Simulation summary

Sr6IrO [P-31m, no. 162], -0.8% uniaxial strain along [0001] by HISS → calculated band gap 0.00 eV
Sc3In2N5 [Immm], +1.5% biaxial strain in the (100) plane by HSEsol → calculated smallest direct gap 1.955 eV
litharge (PbO), +6.75% shear strain between [100] and [001] by LDA (VWN) → calculated smallest direct gap 2.243 eV; vs measured: unstrained PbO (P4/nmm): smallest direct gap 2.84 eV (300 K, optical absorption)
FeCoAl [I4mm, no. 107] by WC → calculated band gap 0.00 eV
Pb3HgTe4 [P4/mmm, no. 123] by LDA (remark: doubtful: the average over energy may be far from the value at the Fermi level itself, and can even change the other way) → density of states within about 0.2 eV of the Fermi level 0.348 states/eV per atom
LaBiTe [P4/nmm] by PBEsol+U+SOC → calculated band gap 0.00 eV
La2MnPd3P4 [P-4m2, no. 115] by SevenNet-0 (machine-learned potential) (remark: not the ground state) → bulk modulus 88 GPa
CdZn3Se2Te2 [R3m, no. 160] by SevenNet-0 (machine-learned potential) (remark: without LO-TO splitting) → highest zone-center phonon 145 cm⁻¹